formula  symmetry  system  method  remark  volume [Å³ per atom]  lab value
monoclinic Hf$_{3}$Ba$_{3}$Sb$_{5}$P  Cm  -  optPBE-vdW  -  31.3  -
alpha-SnS  -  ε$_{biax}$ = +3% in the (001) plane  DFT-LDA  -  23.6  unstrained SnS (Pnma): volume = 24.19 Å³/atom (diffraction)
monoclinic Ga$_{2}$In$_{2}$Se$_{3}$Te  Cm  ε$_{biax}$ = +2% in the (100) plane  SevenNet-0+D3(BJ) (machine-learned potential)  -  29.2  -
trigonal SnLi$_{2}$F$_{6}$  P-31m  -  DFT (r2SCAN)  -  10.6  -
TaMo7  Cmmm  -  PET-OMAD-S (machine-learned potential)  -  15.6  -
HfZrSi2O8  I-4  -1.2% biaxial strain in the (001) plane  DFT (r2SCAN)  -  9.7  -
tetragonal MoW$_{2}$Ta$_{2}$  I4mm  -  HSE12s  -  16.4  -
monoclinic MnSn$_{2}$Te$_{4}$  C2/m  -  MACE-MPA-0 (machine-learned potential)  -  30.9  -
tetragonal HgRhZr$_{2}$  P4/mmm  -  DFT (PBEsol)  -  18.9  -
tetragonal Sn$_{2}$ZnLu  P4/nmm  -  SevenNet-0 (machine-learned potential)  -  23.0  -
cubic EuAgMgCa  F-43m  -  hybrid DFT (HSE06)  not the ground state  30.6  -
tetragonal GaInAg$_{2}$Te$_{4}$  I-4  external pressure of 8 GPa  rev-vdW-DF2  -  29.1  -